Computed values

tetragonal BaFe₂P₂ (I4/mmm, #139) / r²SCAN / volume per atom: 17.7 Å^3/atom [experiment: volume 18.35 Å³/atom (diffraction)]
Cs (Im-3m) / r2SCAN+D3(BJ)+SOC / volume per atom: 119.7 Å^3/atom [experiment: volume 111.66 Å³/atom (78 K, diffraction)]